Simulation summary

Compound; Space group; Case; Method; Result; experiment
intermetallic WAl4; Cm; Zn at the Al position (site 4 of 7), 1 out of 24; r2SCAN; "unit cell dimension a 5.237 Å; unit-cell edge length b 17.70 Å; unit-cell parameter c 5.193 Å; average bond length at the dopant site (10 nearest neighbors) 2.762 Å; volumetric strain based on volume per atom -0.152 %"; -
WMoS3Se; P-1; Re at the Mo position, 1 out of 4; r2SCAN+D3(BJ); "unit cell dimension a 3.192 Å; unit-cell edge length b 5.549 Å; unit-cell parameter c 12.97 Å; average bond length at the dopant site (6 nearest neighbors) 2.433 Å; volumetric strain based on volume per atom -0.240 %"; -
intermetallic Pt2AuSn4; R-3m; Ga at the Sn position (6-fold site), 1 out of 16; r2SCAN; "unit cell dimension a 4.372 Å; unit-cell parameter c 27.67 Å; average bond length at the dopant site (6 nearest neighbors) 2.820 Å; volumetric strain based on volume per atom -1.075 %"; -
Nb13Pd3; Amm2; Hf substituting for Nb (site 5 of 7), 1 in 26; r2SCAN; "unit cell dimension a 6.628 Å; unit-cell edge length b 9.260 Å; unit-cell parameter c 9.136 Å; average bond length at the dopant site (14 nearest neighbors) 3.038 Å; volumetric strain based on volume per atom 0.533 %"; -
barium aluminum oxide Ba3AlO5; I4/mcm; Rb at the Ba position (10-fold site), 1 out of 24; r2SCAN; "unit cell dimension a 7.250 Å; unit-cell parameter c 11.66 Å; average bond length at the dopant site (10 nearest neighbors) 3.133 Å; volumetric strain based on volume per atom 0.643 %"; -
SrYCuSeTe2; Cmcm; -; r2SCAN; "unit cell dimension a 4.286 Å; unit-cell edge length b 14.39 Å; unit-cell parameter c 10.80 Å; ρ_calc 5.727 g/cm^3; average distance from each atom to its closest neighbor 2.730 Å; Se–neighbour distance averaged over the 2 closest atoms 2.543 Å"; -
intermetallic La5Ag4Cu; P4/mmm; -; r2SCAN; "unit cell dimension a 3.752 Å; unit-cell parameter c 19.19 Å; ρ_calc 7.312 g/cm^3; average distance from each atom to its closest neighbor 3.257 Å; shortest nearest-neighbor distance 3.176 Å"; -
intermetallic Au9AgIn2; P4/mmm; -; r2SCAN; "unit cell dimension a 4.201 Å; unit-cell parameter c 12.29 Å"; -
intermetallic TiCu4ZnAl2; P4/mmm; Ga at the Zn position, 1 out of 4; r2SCAN; "unit cell dimension a 4.021 Å; unit-cell parameter c 6.524 Å; average bond length at the dopant site (12 nearest neighbors) 2.652 Å; volumetric strain based on volume per atom 0.290 %"; -
intermetallic PdCu4In; F-43m; Zn at the Cu position, 1 out of 16; r2SCAN; "unit cell dimension a 6.885 Å; average bond length at the dopant site (6 nearest neighbors) 2.430 Å; volumetric strain based on volume per atom 0.675 %"; -
ZrTi2SiO8; Cmmm; -; HSE06; "unit cell dimension a 6.339 Å; unit-cell edge length b 6.484 Å; unit-cell parameter c 5.957 Å; ρ_calc 4.653 g/cm^3; average distance from each atom to its closest neighbor 1.877 Å; shortest nearest-neighbor distance 1.766 Å"; -
TlSbO3; R-3; -; r2SCAN; "unit cell dimension a 5.331 Å; unit-cell parameter c 22.29 Å"; a = 5.315, c = 21.514 Å (powder, X-ray diffraction)
intermetallic Hf2Ni; I4/mcm; Cu at the Ni position, Cu doping level: 25%; r2SCAN; "unit cell dimension a 6.413 Å; unit-cell parameter c 5.216 Å; average bond length at the dopant site (10 nearest neighbors) 2.722 Å; volumetric strain based on volume per atom 0.844 %"; -
Ta3Nb5As3P5; P1; S at the P position (next to 6 Nb), 1 out of 10; r2SCAN; "unit cell dimension a 3.379 Å; unit-cell edge length b 6.242 Å; unit-cell parameter c 13.26 Å; average bond length at the dopant site (6 nearest neighbors) 2.543 Å; volumetric strain based on volume per atom -0.166 %"; -
Y2Au4ZnGa3; C222; Pd substituting for Au (site 2 of 3), 1 in 12; r2SCAN; "unit cell dimension a 6.067 Å; unit-cell edge length b 6.070 Å; unit-cell parameter c 10.54 Å; average bond length at the dopant site (4 nearest neighbors) 2.514 Å; volumetric strain based on volume per atom -0.622 %"; -
intermetallic V5Cu; C2/m; Zn at the Cu position, 1 out of 4; r2SCAN; "unit cell dimension a 4.287 Å; unit-cell edge length b 12.04 Å; unit-cell parameter c 3.032 Å; average bond length at the dopant site (14 nearest neighbors) 2.762 Å; volumetric strain based on volume per atom 0.634 %"; -
LaYSiO5; Pc; Sb at the Si position (site 1 of 2), 1 out of 4; r2SCAN; "unit cell dimension a 9.411 Å; unit-cell edge length b 7.208 Å; unit-cell parameter c 6.875 Å; average bond length at the dopant site (4 nearest neighbors) 1.960 Å; volumetric strain based on volume per atom 2.616 %"; -
AgCu2PS4; Pmn21; Ti at the P position, 1 out of 4; r2SCAN; "unit cell dimension a 7.602 Å; unit-cell edge length b 6.338 Å; unit-cell parameter c 6.243 Å; average bond length at the dopant site (4 nearest neighbors) 2.271 Å; volumetric strain based on volume per atom 1.835 %"; -
NiAs-type ScTe; P63/mmc; Sb at the Sc position, 1 out of 18; PBEsol; "unit cell dimension a 4.165 Å; unit-cell parameter c 6.713 Å; average bond length at the dopant site (6 nearest neighbors) 3.041 Å; volumetric strain based on volume per atom 2.774 %"; -
rhombohedral Mn5Al8; -; Fe at the Mn position (next to 6 Al and 6 Mn), 1 out of 10; r2SCAN; "unit cell dimension a 12.77 Å; unit-cell parameter c 7.845 Å; average bond length at the dopant site (12 nearest neighbors) 2.638 Å; volumetric strain based on volume per atom -0.364 %"; -
rhombohedral silver fulminate (AgNCO); -; P at the O position, 1 out of 6; r2SCAN; "unit cell dimension a 15.66 Å; unit-cell parameter c 5.662 Å; mean shortest interatomic distance from the doping site 1.649 Å; volumetric strain based on volume per atom 2.352 %"; -
tetragonal Pt3Al; P4/mbm; Sc at the Al position, 1 out of 8; r2SCAN; "unit cell dimension a 5.520 Å; unit-cell parameter c 7.796 Å; average bond length at the dopant site (10 nearest neighbors) 2.789 Å; volumetric strain based on volume per atom 0.688 %"; -
sodium lanthanum yttrium selenide Na2LaYSe4; P2/m; Br at the Se position (next to 1 La, 3 Na and 2 Y), 1 out of 16; r2SCAN; "unit cell dimension a 7.362 Å; unit-cell edge length b 4.241 Å; unit-cell parameter c 7.347 Å; average bond length at the dopant site (6 nearest neighbors) 3.126 Å; volumetric strain based on volume per atom -0.244 %"; -
sodium calcium chromium hydride NaCaCrH6; F-43m; Ni at the Cr position, 1 out of 4; r2SCAN; "unit cell dimension a 7.167 Å; volumetric strain based on volume per atom -2.704 %"; -